Computed values

According to HSE06+D3, BiCdSe2Br [Pnma] has a V/N of 26.1 A^3/atom. In experiments on it, the volume is 27.14 Å³/atom (293 K, diffraction).
According to r²SCAN, Zr<sub>2</sub>S<sub>3</sub> [Fddd, orthorhombic] has a V/N of 20.5 A^3/atom.
At the r²SCAN level, Ca<sub>3</sub>Pt<sub>7</sub>Si<sub>4</sub> [C2/m, monoclinic] shows a V/N of 16.9 A^3/atom.
At the r2SCAN+rVV10 level, BaBiZnF7 [P21/c] shows a V/N of 14.3 A^3/atom.
According to r²SCAN, ScZnAl [Immm, orthorhombic] has a V/N of 17.7 A^3/atom.
At the HSE06 level, Sn5Se7 [C2/m] shows a V/N of 27.7 A^3/atom.
According to r²SCAN, Zr<sub>2</sub>NiSi [Amm2, orthorhombic] has a V/N of 17.4 A^3/atom.
At the r²SCAN level, chalcopyrite ZnSiP2 [I-42d] shows a V/N of 18.9 A^3/atom.
According to r²SCAN, Sc<sub>4</sub>O<sub>4</sub>TeS<sub>2</sub> [Amm2, orthorhombic] has a V/N of 15.3 A^3/atom.
At the HSEsol level, Ag2CuPTe4 [I-4] shows a V/N of 27.8 A^3/atom.
At the r²SCAN level, Ta<sub>2</sub>Se [C2/m, monoclinic] shows a V/N of 18.5 A^3/atom. In experiments on Ta2Se (P4/nmm), the volume is 18.67 Å³/atom (diffraction).
According to r2SCAN+U, Fe<sub>2</sub>(PO<sub>4</sub>)Cl [C2/c, monoclinic] has a V/N of 13.7 A^3/atom. As measured, it has a volume of 13.54 Å³/atom (diffraction).